Simulation summary

Sn₃SrZn [I4mm]; PET-OMAD-S (machine-learned potential); lowest optical phonon at the zone centre (negative if imaginary) 40.55 cm⁻¹
CaNO₂Sb [Ima2]; MACE-MPA-0+D3(BJ) (machine-learned potential); formation energy -1.54 eV per atom
O₄PtTe [I-4]; SCAN; volume 14.8 Å³ per atom
L12 Pt3Sn [Pm-3m], +0.5% biaxial strain in the (111) plane; vdW-DF-C09 (remark: without LO-TO splitting); highest zone-center phonon 182 cm⁻¹
Co₂KP₂ [I4/mmm]; LDA; computed band gap 0.00 eV
MoN₆Ti₄Zr [P3m1]; r²SCAN; density 6.410 g/cm³; mean distance to the nearest neighbour 2.132 Å; lattice constant a 3.035 Å; lattice constant c 15.02 Å; mean distance from the Mo site to its 6 nearest neighbours 2.186 Å
Zn3CoN [P4/mmm], +1% uniaxial strain along [001]; SevenNet-0 (machine-learned potential); volume 12.4 Å³ per atom
Cu2SnSTe2 [Cmc21]; r²SCAN; formation energy -0.22 eV per atom
BiInO₂ [P6₃/mmc], -2.4% biaxial strain in the (11-20) plane; r²SCAN; lattice constant a 3.314 Å; lattice constant c 13.48 Å; density 8.994 g/cm³; mean distance to the nearest neighbour 2.207 Å; shortest distance from In to its first shell of neighbours 2.165 Å; longest distance from In to its first shell of neighbours 2.215 Å
zinc-blende AlSb, at 1 GPa; HSE06; computed band gap 1.76 eV; vs lab value: AlSb (F-43m) at ambient pressure: band gap 1.6 eV
Cd₂S₅SeZn₄ [P1], +3% uniaxial strain along [001]; PBEsol; volume 21.6 Å³ per atom
T′-phase CuLa₂O₄; r²SCAN; lattice constant a 3.991 Å; lattice constant c 12.62 Å; density 6.694 g/cm³; mean distance to the nearest neighbour 2.211 Å; vs lab value: a = 3.79, c = 13.19 Å (K2NiF4 type, oxygen excess delta, non-superconducting); CuLa2O4 (Cmce): density 7.03 g/cm³ (single crystal, annealed in N2)
BiNb₂V [P4/mmm]; HSE06; density of states within about 0.4 eV of the Fermi level 0.483 states/eV per atom; highest zone-centre vibration of the computed cell 275.2 cm⁻¹
AlAs₆Ga₂In₃ [C222]; evGW0@r2SCAN; computed band gap 0.97 eV
Ag₂GeMgSSe₃ [Cm]; BLYP (remark: doubtful: the gap is so narrow that the bands may be crossed or inverted); computed band gap 0.05 eV
Al₂In₂NP₃ [Amm2], -4.5% biaxial strain in the (001) plane; HISS; volume 18.8 Å³ per atom
RbSbZn [P6₃/mmc]; PBEsol; formation energy -0.36 eV per atom
Rb2MgCdF6 [Fm-3m]; PET-MAD-S 1.6 (machine-learned potential); formation energy -3.16 eV per atom
ReTa₄ [R-3m]; AM05 (remark: without LO-TO splitting); highest zone-center phonon 196 cm⁻¹
Cd₆HgSe₃Te₄ [R3m]; SevenNet-l3i5+D3(BJ) (machine-learned potential); bulk modulus 41 GPa
Mg5S4Se [I4/mmm]; PBEsol; elastic Debye temperature 520.8 K
Sc2TiPt3 [Immm]; r²SCAN; density 11.38 g/cm³; mean distance to the nearest neighbour 2.684 Å; lattice constant a 3.318 Å; lattice constant b 4.300 Å; lattice constant c 14.79 Å; mean distance from the Ti site to its 8 nearest neighbours 2.663 Å
BaO₃Sr₃ [R3m]; TM; hole mass (harmonic mean over directions) 1.247 m_e
In3GaP2Sb2 [R3m], +3.6% biaxial strain in the (0001) plane; r²SCAN; volume 30.3 Å³ per atom
IrPt [R-3m]; TM; volume 14.6 Å³ per atom
GaKS₂ [C2/c]; TPSSh; computed band gap 4.17 eV
F₃SnTl [R-3]; r2SCAN+rVV10; elastic Debye temperature 76.96 K
Hg₃S₄Se₂Zn₃ [P3m1]; PET-MAD-S 1.6 (machine-learned potential) (remark: without LO-TO splitting); highest zone-center phonon 319 cm⁻¹
Li4Sr3Sn2N6 [C2/m]; PBEsol; formation energy -0.51 eV per atom
Al₂N₂TaTi₃ [P3m1]; r2SCAN+SOC; formation energy -1.17 eV per atom
Cd₂Hg₂SeTe₃ [R3m]; PET-OMAD-S (machine-learned potential) (remark: without LO-TO splitting); highest zone-center phonon 178 cm⁻¹
Co3RuAl2 [P4mm]; r²SCAN; computed band gap 0.00 eV